r²SCAN+U predicts that βII-Li2FeSiO4 has a max. atomic moment of 3.34 μ_B, a saturation magnetisation μ_0M_s of 0.00 T and an energy of the lowest non-ferromagnetic order relative to the ferromagnetic state of -4 meV per magnetic atom. r²SCAN+rVV10 predicts that Bi7ReSb24Se48 (space group Cm) has a density of 6.12 g/cm³, a decomposition energy ΔE_d (compound minus competing phases) of 57 meV per atom, a cohesive energy E_c of 3.05 eV/atom and a density of states at the Fermi level of 0.00 per eV per atom. r²SCAN gives the (11-20) surface of Ca7Mg4VO12 (space group P3m1) an E_surf of 1.21 J m-2. r²SCANh gives alpha-GeTe (space group R3m) a V/N of 28.1 Å³ per atom. Experimentally, GeTe (Fm-3m) has a volume of 27.16 Å³/atom (diffraction). PBEsol gives rock-salt BaO (space group Fm-3m) a shear elastic modulus of 38 GPa and a Young's modulus of elasticity of 97 GPa. When it is measured, the shear modulus is 36.7 GPa. r²SCAN gives the (11-23) surface of Zr2CoAl3 (space group R-3m) a work function φ of 4.02 eV. r²SCAN gives Ga1 O6 Tl1 Zn3 (space group R3m) a computed band-gap energy of 0.96 eV. r²SCAN predicts that LaGeBi (space group Cmcm) has an incompressibility of 62 GPa. HSE06 predicts that Ge1 K2 Te4 Zn1 (space group I-42m) has a computed smallest direct gap of 1.29 eV and a bandgap calculated with spin–orbit coupling (SOC) of 0.87 eV. HSE06 gives BaSeO3 (space group P21/m) a computed smallest direct gap of 5.12 eV. r²SCAN predicts that layered LiNbO2 has a density of 5.75 g/cm³ and a cohesive energy E_c of 6.02 eV/atom. r²SCAN+rVV10 predicts that the (010) surface plane of orthorhombic CdP2 (remark: from the mean of two unlike faces) has a depth of the valence band maximum below the vacuum level in semilocal DFT of 5.45 eV and a χ (semilocal DFT) of 3.86 eV. PBE0 gives Nd1 O32 Zr15 (space group P1) (remark: 4f moments left out; the magnetic order is undecided) a net spin moment of 0.02 μ_B/atom. the study of a defect (r²SCAN, against HSE06's band edges, with one trapped carrier's self-interaction removed) gives a Ca substitutional on Y (CaY) in tetragonal YOF a defect formation energy E_f (E_F at midgap, most favorable chemical potentials) of -0.28 eV. r²SCAN+rVV10 predicts that Cs2Te (space group Fm-3m) has a formation energy of -1.24 eV/atom. Experimentally, Cs2Te (Pnma) has a formation enthalpy of -363 kJ/mol (at 298.15 K, by solution calorimetry). r²SCAN (on a learned potential's structures, which DFT didn't relax again where its forces were small, with any size correction from that potential's own relaxations) predicts that Ga1 Mg6 Na1 O8 (space group P4/mmm) has a migration energy E_m of Cu_i along the easiest route of 0.306 eV. r²SCAN+rVV10 gives Ag1 As2 Ce1 Zn1 (space group P3m1) a density of 6.97 g/cm³, a decomposition energy ΔE_d (compound minus competing phases) of 28 meV per atom and a cohesive energy E_c of 3.82 eV/atom. r²SCAN+rVV10 gives the (001) surface plane of Ag1 Cu2 Sb1 Se4 (space group I-42m) an E_surf of 0.43 J m-2. spin-polarised G0W0 from r²SCAN (with r²SCAN+U's spin-orbit coupling added) gives O5 Sr1 V2 (space group Pmmn) (start: r²SCAN) a QP gap E_g (G0W0/r2SCAN, with spin-orbit interaction) of 2.54 eV, an exchange splitting of the conduction band edge from G0W0 on top of r2SCAN including spin-orbit coupling of 0.00 eV and a spin-orbit-corrected offset of the lowest empty d level above E_C in single-shot GW starting from r2SCAN of 0.00 eV. r²SCAN gives Rb8Li8Mg7NiO16 (space group Cm) (remark: the magnetic order is undecided) a max. atomic moment of 1.54 μ_B, a saturation magnetisation μ_0M_s of 0.04 T and an energy of the lowest non-ferromagnetic order relative to the ferromagnetic state of 0.0 meV per magnetic atom. r²SCANh gives CaHg16Cd15O32 (space group C2/m) a V/N of 16.2 Å³ per atom. r²SCAN gives the (110) surface plane of Co2 Ga1 Hf1 (space group Fm-3m) a work function φ of 4.29 eV. RPBE predicts that the (20-1) surface of RbV5Se8 (space group C2/m) (slab: large) has an E_ads(H) from RPBE of 0.57 eV. HSE06 predicts that SrZn2N2 (space group P-3m1) has a V/N of 13.4 Å³ per atom. r²SCAN gives O6 Pt3 Zn1 (space group Cmmm) a net spin moment of 0.00 μ_B/atom. r²SCAN gives As1 O5 V1 (space group P2_1/c) an incompressibility of 46 GPa. r²SCAN predicts that Dy1 Se3 Tl3 (space group P2_1/m) has a formation energy of -1.12 eV/atom. r²SCANh gives Ge1 O24 Si5 Zn12 (space group P1) a V/N of 12.5 Å³ per atom. r²SCAN+U gives Y7Cu16CoO32 (space group P1) a formation energy of -1.78 eV/atom. HSE06, as a correction to r²SCAN+rVV10 predicts that the (100) surface of MgHg2Se2S (space group Cmc21) has a HSE06 ionization potential of 6.26 eV and an electron affinity χ calculated with HSE06 of 4.91 eV. r²SCAN predicts that S at an interstitial site (S_i) in Ge1 Hf1 (space group Pnma) has a binding energy of a single interstitial S atom of -2.35 eV, a volume change on inserting one S atom of 23.6 Å^3 and a net cell magnetic moment change ΔM for one added S atom of 0.00 μ_B. r²SCAN gives the (130) surface of BeHf6N4 (space group Cmcm) an E_surf of 1.88 J m-2.